DFT results

Compound	Space group	Case	Theory	Remark	Result	experimental value
tetragonal AlIn4N5	I-4m2	(100) face, 5.1 Å thick	HSE12	doubtful: the cells may differ in a second way, such as a distortion that only some of them made, so their differences needn't come from the stated change	calculated lowest direct band-gap energy E_dir 1.577 eV	-
orthorhombic CdTe	Pnma	(001) face, 15.3 Å thick	r2SCAN meta-GGA	-	calculated lowest direct band-gap energy E_dir 1.428 eV	bulk CdTe (F-43m): band gap = 1.49 eV (300 K)
rhombohedral CdCl2	R-3m	2D slab, 5-layer stack	HSE06@PBE	-	calculated lowest direct band-gap energy E_dir 4.938 eV	bulk CdCl2 (R-3m): band gap = 6.4 eV (single crystal, near-normal-incidence reflectance)
SiP	R3m	sheet, 1 layer	r2SCAN meta-GGA	-	calculated lowest direct band-gap energy E_dir 2.557 eV	bulk SiP (Cmc21): band gap = 1.71 eV
BeZn2SSe2	Imm2	(100) surface, 3.8 Å film	r2SCAN meta-GGA	-	calculated lowest direct band-gap energy E_dir 3.313 eV	-
orthorhombic AgHS	Ama2	(110) face, 8.6 Å thick	r2SCAN meta-GGA	-	calculated lowest direct band-gap energy E_dir 2.227 eV	-
monoclinic V2Ca2O7	C2/m	(110) face, 16.7 Å thick	HISS	-	calculated lowest direct band-gap energy E_dir 5.637 eV	bulk V2Ca2O7 (P-1): band gap = 2.67 eV (powder, UV-visible absorption edge)
monoclinic WBaN3	C2/m	(010) face, 5.8 Å thick	vdW-DF-cx	-	calculated lowest direct band-gap energy E_dir 0.802 eV	-
Pb3Sn2Se2Te3	R3m	-	HSEsol	-	calculated lowest direct band-gap energy E_dir 0.548 eV	-
monoclinic Bi3AsS3	P2_1/m	(010) face, 6.2 Å thick	HSE06 hybrid DFT	-	calculated lowest direct band-gap energy E_dir 0.561 eV	-
orthorhombic CsBF4	Pnma	(001) face, 11.5 Å thick	r2SCAN+D3(BJ)-ATM+SOC	-	calculated lowest direct band-gap energy E_dir 8.274 eV	-
tetragonal Na5HCl4	I4/mmm	(100) face, 3.9 Å thick	HISS	-	calculated lowest direct band-gap energy E_dir 5.493 eV	-
orthorhombic AlGa3P3As	Pmm2	(010) face, 9.7 Å thick	DFT-LDA	-	calculated lowest direct band-gap energy E_dir 1.346 eV	-
hexagonal PbSe	P6_3/mmc	(10-10) face, 7.3 Å thick	r2SCAN meta-GGA	-	calculated lowest direct band-gap energy E_dir 0.926 eV	bulk PbSe (rocksalt, Fm-3m): smallest direct gap = 0.29 eV (300 K, direct)
orthorhombic Ag2BaGeS4	I222	(001) face, 11.9 Å thick	HSE06 hybrid DFT	-	calculated lowest direct band-gap energy E_dir 2.317 eV	-
monoclinic SnGeBi4Te8	P2/m	-	HSEsol	-	calculated lowest direct band-gap energy E_dir 0.896 eV; hole effective mass m_h* harmonically averaged over directions 0.318 m_0	-
monoclinic CdMg2O3	Cc	(010) face, 10.1 Å thick	HISS	-	calculated lowest direct band-gap energy E_dir 4.158 eV	-
monoclinic Hf2N2O	P2_1/m	(010) face, 6.8 Å thick	HSE06 hybrid DFT	-	calculated lowest direct band-gap energy E_dir 3.011 eV	-
trigonal ScSiTe3	P-31m	2D slab, 2-layer stack	N12	-	calculated lowest direct band-gap energy E_dir 0.864 eV	-
monoclinic SnGeSe3	P2_1/c	-	GLLB-SC	-	calculated lowest direct band-gap energy E_dir 1.623 eV	-
hexagonal MoSeTe	P6_3mc	2D slab, 4-layer stack	DFT-LDA	doubtful: the gap is so narrow that the bands may be crossed or inverted	calculated lowest direct band-gap energy E_dir 0.118 eV	-
monoclinic GaIn3N2As2	Cm	(010) face, 7.7 Å thick	HSE06 hybrid DFT	-	calculated lowest direct band-gap energy E_dir 1.371 eV	-
orthorhombic TiS3	Cmcm	-	HSE06+D3	-	calculated lowest direct band-gap energy E_dir 0.995 eV; hole effective mass m_h* harmonically averaged over directions 0.608 m_0	TiS3 (P21/m): band gap = 1.07 eV (optical absorption), hole mass = 0.95 m_e (along b, nano-ARPES)
trigonal Al4N3P	P3m1	(11-20) face, 6.5 Å thick	DFT (PBEsol)	-	calculated lowest direct band-gap energy E_dir 1.421 eV	-